According to rev-vdW-DF2, Pt4In3Ga in I4/mmm has a calculated electronic band gap of 0.00 eV.

According to DSH, monoclinic naphthalene (C10H8) in No. 14 has a calculated smallest direct gap of 5.302 eV. When C10H8 (P21/c) is measured, the optical gap is 3.9 eV (lowest singlet exciton).

At the PBEsol level, tetragonal LiSr2AgO4 in No. 123 shows a C33 of 165.5 GPa, a C44 of 38.30 GPa, a Poisson's ratio νH in the Hill approximation of 0.274, an aggregate compressional wave velocity VP of 5.484 km/s, an aggregate shear-wave velocity VS of 3.058 km/s and an elastic Debye temperature θD of 424.8 K.

According to r2SCAN, monoclinic Ag2SnSbSe4 in No. 10 has a volume per atom of 23.4 Å^3/atom.

At the r2SCAN level, orthorhombic Ba2HgSbBi in No. 36 (+1.5% biaxial strain in the (001) plane) shows a longest Ba–neighbour distance in the first coordination sphere of 3.638 Å and a strain perpendicular to the (001) plane of -2.034 %.

At the rVV10 level, tetragonal Sn2HgS3 in No. 139 shows a lattice parameter along the a axis of 4.060 Å, a unit-cell parameter c of 17.70 Å, a density of 6.081 g/cc and a mean distance to the closest neighbouring atom of 2.873 Å.

At the r2SCAN+D3(BJ) level, monoclinic C3H5ClN2S in No. 14 shows a calculated smallest direct gap of 4.354 eV.

At the PBEsol level, orthorhombic Ag3InSb2 in No. 63 shows a mean density of states in a window of roughly ±0.4 eV centred on EF of 0.384 states/eV per atom.

At the r2SCAN level, wurtsalt ZnZrN2 shows a B0 of 193 GPa.

According to MVS, trigonal TiIrCuAl5 in No. 156 (+3% biaxial strain in the (0001) plane, other dimensions held) has a mean density of states in a window of roughly ±0.2 eV centred on EF of 0.482 states/eV per atom.

According to PBEsol, monoclinic VAg4 in No. 12 has a magnetization M of 0.00 μ_B/atom.

According to r2SCAN, tetragonal HfTiPt9In in No. 139 (at 4 GPa) has a mean density of states in a window of roughly ±0.4 eV centred on EF of 0.383 states/eV per atom.

According to HSE06, TlAgMnSnCl6 in R3 has a magnetization M of 0.50 μ_B/atom.

At the PBEsol level, Ni2InBi in P4mm shows a lattice parameter along the a axis of 3.594 Å, a unit-cell parameter c of 5.368 Å, a density of 10.56 g/cc and a mean distance to the closest neighbouring atom of 2.546 Å.

At the r2SCAN level, tetragonal HfRh4In2Si in No. 123 (-2% biaxial strain in the (001) plane) shows a lattice parameter along the a axis of 4.192 Å, a unit-cell parameter c of 7.014 Å, a density of 11.42 g/cc, a mean distance to the closest neighbouring atom of 2.690 Å, a smallest first-neighbour distance of hafnium of 2.823 Å and a longest Hf–neighbour distance in the first coordination sphere of 2.964 Å.

At the PBEsol+DMFT level, Fe2Ru9Cu in P4/mmm (+0.75% biaxial strain in the (001) plane) shows a maximum PM-phase persistent d-shell moment of 0.683 Bohr magnetons, a max. instantaneous d moment of 2.009 Bohr magnetons and a m*/m_band of 1.432.